* Mg4O5Zn (#166): PET-MAD-S 1.6 (machine-learned potential) volume 9 Å³/atom
* BaCd2O5Sr2 (#12): HSE06 volume 16 Å³/atom
* Sc2Hf2O7 (C2/m): MACE-MPA-0 (machine-learned potential) volume 15 Å³/atom
* Hg3PbS2Te2 (#38): r2SCANh volume 31 Å³/atom
* Ni2Ta3W (#42): HSE06 volume 15 Å³/atom
* HfAl5 (Cmmm): PBEsol volume 17 Å³/atom
* alpha-PtTi: SG4 volume 15 Å³/atom; vs experiment: PtTi (Pm-3m): volume 16.26 Å³/atom (diffraction)
* HfIr (#123): MS2 volume 17 Å³/atom
* Br5Na2STa (#107): r2SCAN+rVV10 volume 30 Å³/atom
* BiHgP (#156): r2SCAN volume 28 Å³/atom
* IrPt2Ti (#123): r2SCAN volume 15 Å³/atom
* monoclinic copper germanium sulphide: r2SCAN+D3(BJ)-ATM volume 18 Å³/atom
* In2CH2 (P-3m1): TM volume 16 Å³/atom
* ScInS2 (P63/mmc): r2SCAN volume 23 Å³/atom
* CuHfTi (#123): HSE06 volume 17 Å³/atom
* Ti4NbV3Si4 (I-42m): BEEF-vdW volume 15 Å³/atom
* CuIrW2 (#69): MACE-MPA-0 (machine-learned potential) volume 15 Å³/atom
* AlAsGaInSb2 (#9): PBEsol volume 28 Å³/atom
* CdPd2Ti (#123): r2SCAN+D3(BJ)-ATM volume 16 Å³/atom
* Rh7Ti (#225), (001)-plane biaxial strain: +3%: vdW-DF3-opt1 volume 14 Å³/atom
* WC-type molybdenum monocarbide, (0001)-plane biaxial strain: +2%: HSE03 volume 10 Å³/atom
* Be5MgS2Te4 (#156): r2SCAN volume 21 Å³/atom
* AsCuIn2Te2 (#119): r2SCAN+D4 volume 29 Å³/atom
* InSn (#11): BEEF-vdW volume 29 Å³/atom
* As2SiO5 (Cmc21): MACE-MPA-0 (machine-learned potential) (remark: doubtful: it relaxed to a cell whose proportions differ from the given one's by over 8%) volume 15 Å³/atom
* Ge2MgO8Zn3 (#8): r2SCAN volume 10 Å³/atom
* LaTi2Zn (#99): PBEsol volume 20 Å³/atom
* Au2Cd3 (R-3m): PBEsol volume 19 Å³/atom
* CdIn2SnO6 (R3), +3% uniaxial strain along [1-100]: LDA volume 13 Å³/atom
* AlGaZr6 (#187): PET-OMat-S (machine-learned potential) volume 21 Å³/atom
* titanium(IV) selenide (#61): HSE06 volume 20 Å³/atom; vs experiment: TiSe2 (P-3m1): volume 21.80 Å³/atom (diffraction)
* indium sulphide (#167), (11-20)-plane biaxial strain: -1%: HSE06 volume 22 Å³/atom; vs experiment: unstrained In2S3 (R-3c): volume 21.83 Å³/atom (diffraction)